First-principles data

We ran PET-MAD-S 1.6 (machine-learned potential) on chalcopyrite ZnSnN2 (+1% biaxial strain in the (001) plane, other dimensions held) (remark: without LO-TO splitting) and found that its maximum zone-center phonon frequency (no LO-TO splitting) is 640 1/cm.
When LuScTe2BrCl in Pmm2 (+3% biaxial strain in the (001) plane) is calculated with HSE06+D3 (remark: without LO-TO splitting), the maximum zone-center phonon frequency (no LO-TO splitting) is 265 1/cm.
We ran PBEsol on InAlGa2As4 in Amm2 (remark: without LO-TO splitting) and found that its maximum zone-center phonon frequency (no LO-TO splitting) is 348 1/cm.
When orthorhombic Cu2 Ge1 Pt3 in Cmmm is calculated with r²SCAN (remark: without LO-TO splitting), the maximum zone-center phonon frequency (no LO-TO splitting) is 211 1/cm.
When tetragonal Cd1 Se2 Sn1 in P4/mmm (on the lattice of PbSnSe2) is calculated with SevenNet-l3i5 (machine-learned potential) (remark: without LO-TO splitting), the maximum zone-center phonon frequency (no LO-TO splitting) is 90 1/cm.
When monoclinic Cu1 V2 in P2_1/m is calculated with PBEsol (remark: without LO-TO splitting), the maximum zone-center phonon frequency (no LO-TO splitting) is 276 1/cm.
We ran HSE06 on Cu2CdSiS2Te2 in C2 (-2% uniaxial strain along [001]) (remark: without LO-TO splitting) and found that its maximum zone-center phonon frequency (no LO-TO splitting) is 488 1/cm.
When trigonal In7 Sn2 in P-31m (-0.8% biaxial strain in the (11-20) plane) is calculated with HSE06 (remark: without LO-TO splitting), the maximum zone-center phonon frequency (no LO-TO splitting) is 106 1/cm.
We ran HSE12s on rhombohedral Cs1 F6 Os1 in R-3m (remark: without LO-TO splitting) and found that its maximum zone-center phonon frequency (no LO-TO splitting) is 715 1/cm.
When monoclinic Ca3 Nb1 O4 in P2/c is calculated with SevenNet-l3i5 (machine-learned potential) (remark: without LO-TO splitting), the maximum zone-center phonon frequency (no LO-TO splitting) is 544 1/cm.
When hexagonal C1 Nb2 Ta1 in P6_3/mmc is calculated with MACE-MPA-0 (machine-learned potential) (remark: without LO-TO splitting), the maximum zone-center phonon frequency (no LO-TO splitting) is 522 1/cm.
We ran r²SCAN on monoclinic As2 In1 P2 Sb3 in Cm (on the lattice of InGa3P2As2) (remark: without LO-TO splitting) and found that its maximum zone-center phonon frequency (no LO-TO splitting) is 262 1/cm.
Experimentally, unstrained ZnO (P63mc) has a highest zone-centre phonon of 551.7 cm⁻¹ (single crystal, 10 K, inelastic neutron scattering). When rock-salt ZnO (-1.5% uniaxial strain along [111], other dimensions held) is calculated with r²SCAN+D4 (remark: without LO-TO splitting), the maximum zone-center phonon frequency (no LO-TO splitting) is 263 1/cm.
When rhombohedral Ge3 Si5 in R3m is calculated with HSE12s (remark: without LO-TO splitting), the maximum zone-center phonon frequency (no LO-TO splitting) is 508 1/cm.
When NiAs-type TiSe in P6_3/mmc (+2% biaxial strain in the (11-20) plane, other dimensions held) is calculated with HSE06 (remark: without LO-TO splitting), the maximum zone-center phonon frequency (no LO-TO splitting) is 258 1/cm.
We ran PET-OMat-S (machine-learned potential) on trigonal Al3 In1 Sb4 in P3m1 (+2% biaxial strain in the (11-20) plane) (remark: without LO-TO splitting) and found that its maximum zone-center phonon frequency (no LO-TO splitting) is 296 1/cm.
When unstrained C2 Cu1 N3 (Cmcm) is measured, the highest zone-centre phonon is 2294 cm⁻¹ (powder, Raman and infrared spectroscopy). We ran HSE06+D3 on orthorhombic C2 Cu1 N3 in Cmcm (+1% biaxial strain in the (001) plane) (remark: without LO-TO splitting) and found that its maximum zone-center phonon frequency (no LO-TO splitting) is 2493 1/cm.
We ran PBEsol on tetragonal Br1 Cs1 K2 O1 in P4/mmm (remark: without LO-TO splitting) and found that its maximum zone-center phonon frequency (no LO-TO splitting) is 222 1/cm.
When Nb2Zn in I4/mcm is calculated with PBEsol (remark: without LO-TO splitting), the maximum zone-center phonon frequency (no LO-TO splitting) is 288 1/cm.
When tetragonal Mg1 Nb1 Pt2 in P4/mmm is calculated with optB88-vdW (remark: without LO-TO splitting), the maximum zone-center phonon frequency (no LO-TO splitting) is 301 1/cm.
When CdHgTe2 in R3m is calculated with PBEsol (remark: without LO-TO splitting), the maximum zone-center phonon frequency (no LO-TO splitting) is 149 1/cm.
We ran PBEsol on rhombohedral Bi2 Ti3 in R-3m (remark: without LO-TO splitting) and found that its maximum zone-center phonon frequency (no LO-TO splitting) is 251 1/cm.
When cubic Ba1 O4 Sr3 in Pm-3m is calculated with r²SCAN (remark: without LO-TO splitting), the maximum zone-center phonon frequency (no LO-TO splitting) is 304 1/cm.
We ran PBEsol on rhombohedral Hg1 Mg1 Te2 in R3m (remark: without LO-TO splitting) and found that its maximum zone-center phonon frequency (no LO-TO splitting) is 243 1/cm.